Calculated properties

Calculations on the epsilon-SnCu3 (100) surface (space group #59) (film 8.5 angstroms in thickness) with PBEsol yield a nearest-neighbor distance averaged over all atoms of 2.607 angstrom, a film thickness (nucleus to nucleus) of 6.775 angstrom and a minimum interatomic distance of 2.566 angstrom.
With PBE+D3(BJ), we obtain for a two-dimensional crystal of orthorhombic Sb2Se3 (antimony triselenide) (space group #62) (2L) an E_vac − E_VBM of 4.96 eV. As measured, Sb2Se3 (orthorhombic, Pbnm setting, Pnma) has an ionisation energy of 5.13 eV ((100) face, XPS valence band edge and secondary electron cut-off).
With PBE, we obtain for the B2 cobalt aluminide (110) surface (space group #221) (film 18.1 angstroms in thickness) a work function φ of 4.86 eV.
With AM05, we obtain for a (11-20)-oriented film of TaC (tantalum monocarbide) (approximately 8 Å thick, with Nb on the outermost Ta sites) (remark: doubtful) a mean density of states in a window of roughly ±0.2 eV centred on EF of 0.378 states/eV per atom.
Calculations on a two-dimensional crystal of monoclinic Sn2VS6 (space group #12) (2L) with PBE+D3(BJ) (remark: doubtful) yield a mean density of states in a window of roughly ±0.2 eV centred on EF of 0.243 states/eV per atom and a spin polarization near the Fermi level of 88.83 %.
Calculations on Ta3Nb3CN5 (space group P4mm) with r2SCAN yield a heat of formation of -1.06 eV/atom.
Calculations on a (100)-oriented film of TiSi (titanium monosilicide) (approximately 10 Å thick) with PBE yield a mean density of states in a window of roughly ±0.2 eV centred on EF of 0.608 states/eV per atom.
Calculations on a two-dimensional crystal of hexagonal GaInTe2 (space group #186) (2L) with PBE+D4 yield an electron band mass of 0.28 m₀.
With r2SCAN, we obtain for O(N) (site 6 of 6) in trigonal AlIn2N3 (space group #156) (substituted fraction x = 1/18) (remark: doubtful) a substitutional energy of -1.60 eV.
Calculations on the tetragonal MgCd2Se3 (100) surface (space group #119) (film 6.4 angstroms in thickness) with HSE06@PBE yield a calculated min. direct gap of 2.599 eV.
Calculations on In3As2Sb (space group P3m1) with HSE06 yield a calculated band-gap energy of 0.00 eV.
With PBE, we obtain for Ta(Nb) in orthorhombic NbTiN2 (space group #25) (substituted fraction x = 1/8) a substitutional energy of 0.04 eV.
Calculations on Co2NiRhAg4Cu8 (space group P4mm) with LDA yield a calculated band-gap energy of 0.00 eV.
Calculations on As substituting for Ge (site 6 of 6) in Sn2Ge3 (space group Cm) (1 in 18) with PBEsol yield a length of lattice vector a of 14.17 angstrom, a lattice parameter b of 4.283 angstrom, a c-axis length of 10.44 angstrom, an average of the 4 shortest interatomic distances from the doping site of 2.605 angstrom and a volumetric strain based on volume per atom of 0.890 %.
Calculations on rhombohedral PtRh (space group #166) with SevenNet-l3i5 (machine-learned potential) yield a heat of formation of -0.02 eV/atom.
With PBE, we obtain for Sb substituting for Sn (next to 3 Si and 1 Sn) in SiSn (space group P3m1) (1 in 12) a substitutional energy of 0.56 eV.
With PBE, we obtain for V(Zn)[0] in tetragonal ZnS (zinc sulphide) (space group #119) (biaxial ε∥ = -1.5% on (001), 32 atoms/cell) a mean outward displacement of first-shell atoms from the defect site of -0.065 angstrom and a largest displacement of a host atom of 0.084 angstrom.
With PBE+D3, we obtain for trigonal GaInLi2O4 (space group #164) a mh* (harmonic average over directions) of 1.416 m₀.
With PBE0@PBE, we obtain for the monoclinic Zn3MgO4 (010) surface (space group #8) (film 4.9 angstroms in thickness) (remark: doubtful: differences from other cells or methods may come from unequal k-meshes, smearings or other settings) a calculated band-gap energy of 4.41 eV. In the lab, Mg0.25Zn0.75O (alloy, wurtzite, P63mc) shows a band gap of 3.8 eV (film, 300 K, optical absorption).
With PBE, we obtain for tetragonal Pd8Ba4P3NSb4 (space group #107) (remark: doubtful: it includes the strain energy of another functional's geometry) an energy of mixing ΔE_mix (reference states: BaPd2PSb and BaPd2NSb, both in space group P4mm) of 13.18 meV atom⁻¹.
Calculations on a two-dimensional crystal of trigonal Zn2PBr (space group #156) (4L) with HSE06 yield a calculated min. direct gap of 0.599 eV.
Calculations on the monoclinic TiHfGe2Si2 (100) surface (space group #5) (film 4.4 angstroms in thickness) with PBEsol yield a nearest-neighbor distance averaged over all atoms of 2.544 angstrom, a film thickness (nucleus to nucleus) of 2.905 angstrom and a minimum interatomic distance of 2.505 angstrom.
With PBE, we obtain for CoPd3Ag5Sn3 (space group P3m1) a mean density of states in a window of roughly ±0.4 eV centred on EF of 0.564 states/eV per atom, a spin polarization near the Fermi level of -46.19 % and a max. atomic spin moment ms of 1.740 μB.
With PBE, we obtain for monoclinic AlPO4 (aluminium phosphate) (space group #4) a length of lattice vector a of 5.085 angstrom, a lattice parameter b of 8.504 angstrom, a c-axis length of 5.161 angstrom, a density of 2.084 g/cm³, a nearest-neighbor distance averaged over all atoms of 1.579 angstrom and an angle between the a and c axes of the conventional cell of 119.5 deg. In the lab, AlPO4 (berlinite, P3121) shows a density of 2.62 g/cm³ (calculated from X-ray cell).